Computed values

| crystal | space group | system | theory | computed band gap [eV] | lab value |
|---|---|---|---|---|---|
| trigonal V2Ru | No. 164 | - | HISS+SOC | 0.00 | - |
| tetragonal AuAgCu | No. 107 | - | SOGGA11 | 0.00 | - |
| tetragonal HfNb2O4 | No. 141 | - | HSE | 0.00 | - |
| elpasolite cesium sodium indium chloride | - | - | r²SCAN | 3.75 | optical gap 4.9 eV (powder, UV-vis absorption) |
| trigonal MgZn5Se4Te2 | No. 157 | - | optB88-vdW | 1.39 | - |
| rhombohedral V2WTa2 | No. 166 | - | DFT-LDA | 0.00 | - |
| ZrPt7 | Fm-3m | - | GGA-PBEsol | 0.00 | - |
| 4H-tin(IV) sulfide | - | under 3 GPa pressure | DFT-LDA | 0.52 | SnS2 (4-layer polytype, P63mc) at ambient pressure: band gap 2.22 eV (optical absorption) |